## tetragonal YCr2GeSi (I4mm)
rMS-RPBEl results
remark: not the ground state
total magnetic moment per atom: 0.5 μB per atom

## tetragonal ScZrCoZn (P4mm), shear strain of +1.5% between the [001] and [100] directions
PBEsol+SOC results
total magnetic moment per atom: 0.1 μB per atom

## tetragonal Co3CuAl2 (P4mm), -1.5% biaxial strain parallel to (001)
LDA results
total magnetic moment per atom: 0.4 μB per atom

## hexagonal CrNi5 (P-62m)
HSE06 results
total magnetic moment per atom: 1.3 μB per atom

## V2Se3Te (P-6m2), on the lattice of Mo2Se3Te
rVV10 results
total magnetic moment per atom: 0.3 μB per atom

## Li3CrMo2O6 (C2/m)
PBEsol+SOC results
remark: not the ground state
total magnetic moment per atom: 0.2 μB per atom

## TiRuAl2 (Fm-3m), on the lattice of TiAgAl2
N12 results
total magnetic moment per atom: 0.0 μB per atom

## monoclinic Ru2Co2Ni (P2/m), -3% biaxial strain parallel to (001), zero out-of-plane strain
rev-vdW-DF2 results
total magnetic moment per atom: 0.7 μB per atom

## hexagonal Hf2TiMnAl3 (P6mm)
r2SCAN+SOC results
remark: doubtful
total magnetic moment per atom: 0.3 μB per atom

## TiV2MoO6 (R3), +2.4% biaxial strain in the (11-20) plane, other dimensions held
HSE06 results
remark: doubtful
total magnetic moment per atom: 0.2 μB per atom

## GdPd2In (Fm-3m), +2% biaxial strain in the (001) plane
r2SCAN results
total magnetic moment per atom: 1.8 μB per atom

## hexagonal MnGa2 (P6/mmm)
HSE06 results
total magnetic moment per atom: 0.0 μB per atom

## trigonal TiPt2Se4Te2 (P-3m1)
PBEsol results
total magnetic moment per atom: 0.0 μB per atom

## Ni5Li (P4/mmm)
HSE06 results
total magnetic moment per atom: 0.6 μB per atom

## tetragonal FeCo2AlC (P4/mmm), -1% biaxial strain parallel to (100)
revTPSS results
total magnetic moment per atom: 0.3 μB per atom

## trigonal LiMn3S4F2 (P-3m1), uniaxially strained by +2% along [11-20]
rVV10 results
total magnetic moment per atom: 1.2 μB per atom

## tetragonal Co3Ga (I4/mmm)
PBEsol results
total magnetic moment per atom: 1.0 μB per atom

## ScTiMn4 (F-43m)
r2SCAN results
remark: doubtful
total magnetic moment per atom: 1.7 μB per atom

## orthorhombic TiCo2Pt (Cmmm)
r2SCAN results
remark: doubtful
total magnetic moment per atom: 0.5 μB per atom

## monoclinic Na4IrO4 (C2/m)
PBEsol results
total magnetic moment per atom: 0.3 μB per atom

## Hf5FeS6 (P-31m)
AM05+SOC results
remark: not the ground state
total magnetic moment per atom: 0.3 μB per atom

## FePt4 (I4/m)
PBEsol results
total magnetic moment per atom: 0.8 μB per atom

## monoclinic HfVSi2O7 (C2)
rSCAN results
total magnetic moment per atom: 0.3 μB per atom

## tetragonal Mn3Ge (I4/mmm), -0.5% biaxial strain parallel to (100)
r2SCAN results
remark: not the ground state
total magnetic moment per atom: 2.4 μB per atom
experiment: unstrained Mn3Ge (D0_22, I4/mmm): saturation moment per atom 0.23 μB (298 K, composition Mn3.4Ge)

## L12 FePd3 (Pm-3m), 5 GPa
r2SCAN results
total magnetic moment per atom: 1.1 μB per atom
experiment: FePd3 (Cu3Au type (L1_2), Pm-3m) at ambient pressure: saturation moment per atom 0.975 μB

## tetragonal Sc2CoIn (P4/mmm), -1.5% biaxial strain parallel to (100), zero out-of-plane strain
HSE06 results
total magnetic moment per atom: 0.3 μB per atom

## triclinic AgMnInTe3 (P1), -1.5% biaxial strain parallel to (100)
r2SCAN+rVV10 results
total magnetic moment per atom: 0.0 μB per atom

## trigonal VBrCl (P3m1)
rVV10 results
remark: not the ground state
total magnetic moment per atom: 1.0 μB per atom

## rhombohedral BaSrLaRuO6 (R3), uniaxially strained by +1.5% along [11-20]
r2SCAN results
remark: not the ground state
total magnetic moment per atom: 0.3 μB per atom

## tetragonal Ca2La4Mn2ON (I4/mmm)
LDA results
total magnetic moment per atom: 0.7 μB per atom

## cubic Fe3Se4 (Fd-3m), 5 GPa
SOGGA11 results
remark: doubtful
total magnetic moment per atom: 0.2 μB per atom
experiment: Fe3Se4 (C2/m) at ambient pressure: saturation moment per atom 0.1671 μB (powder, experimental value quoted from Tewari 2020)

## Ti2FeIr2PdAl2 (P-4m2)
HSEsol results
total magnetic moment per atom: 0.1 μB per atom